[optB88-vdW] AuCuSn2 (Pnnm), (001) surface, 8.8 Å film: electron work function = 4.6 eV
[GGA-PBE] YNi2Ge2 (I4/mmm): heat of formation = -0.7 eV atom⁻¹
[r²SCAN] InGaSb2 (P3m1), (11-20) surface, 6.7 Å film: VBM depth below vacuum = 5.1 eV
[rev-vdW-DF2] ordered W0.5Mo0.5Te2 (P-6m2, #187), Li_i (q = 0), 24-atom host supercell, chemical potentials taken from the elemental phases: E_f = 0.0 eV
[GGA-PBEsol] beta-Y2Si2O7: cell parameter a = 6.855 Å, lattice constant b = 8.965 Å, length of lattice vector c = 4.736 Å, ρ_calc = 4.034 g/cm^3, mean NN distance = 1.744 Å, conventional unit cell angle β = 101.8 ° [lab value: a = 6.873, b = 8.97, c = 4.718 Å (298 K, on the paper's own axes), density 4.05 g/cm³ (keiviite, monoclinic, thortveitite group)]
[GGA-PBEsol] SnBiSbSe4, Ge_Bi in a sheet, substitution level 1/4 (remark: doubtful): electron work function = 5.4 eV
[GGA-PBEsol] PtNi3 (110) (P4/mmm, #123), 7.4 Å thick: density of electronic states g(E) within roughly 0.2 eV on either side of the Fermi level = 1.744 states/eV per atom, spin polarisation of the electronic states near the Fermi level = -66.12 %, maximum site-projected spin moment = 0.780 μ_B
[RPBE] ordered TiNCl0.5Br0.5 (Pmm2, #25): calculated electronic band gap = 0.6 eV
[DFT-LDA] In2GaP3 (Imm2), (100) surface, 8.0 Å film: surface energy γ = 0.8 J/m^2
[r²SCAN] ordered Ta0.5Nb0.5S4 (P422, #89): volume = 19 Å³/atom
[GGA-PBE] Ru (Fm-3m), neutral Ru vacancy, 27-atom cell, from the pure elements: E_f = 2.5 eV
[GGA-PBE] HgZn2S2Se (P3m1), Ga substituting for Hg (next to 1 S and 3 Se), 1 in 6 (remark: doubtful: the moment doesn't fit the electron count, so bands are partly filled on this k-mesh): net spin magnetisation per cell = 0.780 μ_B, maximum site-projected spin moment = 0.109 μ_B
[PET-OMat-S (machine-learned potential)] TiVO4 (100) (Cmmm, #65), 9.7 Å thick: surface energy γ = 0.7 J/m^2
[GGA-PBEsol] Hf2CoNi3Si4 (010) (Cm, #8), 7.4 Å thick (remark: doubtful: the cells may differ in a second way, such as a distortion that only some of them made, so their differences needn't come from the stated change): electron work function = 4.6 eV
[GGA-PBE] In5Bi (R-3m, #166), V_In (q = 0) (8-fold site), 24-site supercell: density of electronic states g(E) within roughly 0.4 eV on either side of the Fermi level = 0.466 states/eV per atom
[HSE06@PBE] ordered Ga0.5Al0.5As, (11-20)-oriented slab, roughly 8 Å in thickness, corresponding to a {110} face of the cubic parent: VBM depth below vacuum = 5.5 eV